HfMoSi (Pnma) by r2SCAN meta-GGA => volume 16.4 Å³/atom
Ce2HfN3 (P-3m1) by r2SCAN meta-GGA => volume 14.3 Å³/atom
tetragonal ordered In0.25Ga0.75As (I-42m, No. 121) by r2SCAN+rVV10 => volume 23.8 Å³/atom
Sc2Te3 (P2/m) by r2SCAN+rVV10 => volume 29.9 Å³/atom; vs observed: Sc2Te3 (Fddd): volume = 29.41 Å³/atom (298 K, diffraction)
monoclinic Ti3CaO5 (P21/m, No. 11) by r2SCAN+U => volume 11.1 Å³/atom
orthorhombic InCo2Sm (Pmma, No. 51) by r2SCAN meta-GGA => volume 18.7 Å³/atom
rhombohedral N6H24Tl3Mg8RuF27 (R3, No. 146), spin polarization neglected by HSE06 hybrid DFT => volume 9.0 Å³/atom
Hf3Al3C5 (P63/mmc) by r2SCAN meta-GGA => volume 11.9 Å³/atom
face-centered cubic gold by r2SCAN+rVV10 => volume 17.2 Å³/atom; vs observed: volume = 16.96 Å³/atom (diffraction)
Sc15VRu8OsPt7 (Cm) by r2SCAN meta-GGA => volume 16.6 Å³/atom
monoclinic Hf4Si3As5 (Pm, No. 6) by r2SCAN meta-GGA => volume 17.9 Å³/atom
rhombohedral Ti6Hf2BaLi6O20 (R-3, No. 148) by r2SCAN+U => volume 11.1 Å³/atom
rhombohedral ordered Hg0.2Cd0.8S (R3m, No. 160) by HSE06+D3 => volume 24.6 Å³/atom
trigonal Al (aluminum) (P-3m1, No. 164) by r2SCAN meta-GGA => volume 16.3 Å³/atom; vs observed: Al (Fm-3m): volume = 16.60 Å³/atom (diffraction)
Cs2LiMgAsTe (P21/m) by r2SCAN+rVV10 => volume 32.2 Å³/atom
tetragonal Cs5Ge3 (P-4b2, No. 117) by r2SCAN meta-GGA => volume 66.5 Å³/atom
rhombohedral ZrUC2 (R-3m, No. 166) by r2SCAN meta-GGA => volume 14.3 Å³/atom
monoclinic AlSc2N (C2/c, No. 15) by r2SCAN meta-GGA => volume 16.1 Å³/atom
CdMnSn2O7 (Cmcm) by r2SCAN meta-GGA => volume 11.3 Å³/atom
rhombohedral Co3Th (R-3m, No. 166) by r2SCAN meta-GGA => volume 17.0 Å³/atom
NaAcMg4Zn12N12 (R3) by r2SCANh => volume 11.8 Å³/atom
cubic Cu3MgSc4 (Im-3m, No. 229) by r2SCAN meta-GGA => volume 18.2 Å³/atom
monoclinic Pd3RhFe6 (C2/m, No. 12) by r2SCAN meta-GGA => volume 13.3 Å³/atom
orthorhombic ZrBa2O3 (Immm, No. 71) by r2SCAN meta-GGA => volume 19.2 Å³/atom
tetragonal Cu2Hf4KSi4P2Se2F (I4/mmm, No. 139) by r2SCAN+rVV10 => volume 17.7 Å³/atom
rhombohedral AlCu5Y2Sr2 (R3m, No. 160) by r2SCAN meta-GGA => volume 23.9 Å³/atom
CsKCuPO4 (P21/c) by r2SCAN meta-GGA => volume 18.0 Å³/atom
monoclinic In15GeTe8S16 (Cm, No. 8) by HSEsol => volume 31.0 Å³/atom
Ag3Zn2Ga (P21/m) by r2SCAN meta-GGA => volume 16.0 Å³/atom
LiGeSeS (P21) by r2SCAN+D4 => volume 23.1 Å³/atom
cubic Pt3AgO4 (Pm-3n, No. 223) by r2SCAN meta-GGA => volume 11.9 Å³/atom
Sc2Hf4TiTaN10 (Cm) by r2SCAN meta-GGA => volume 11.6 Å³/atom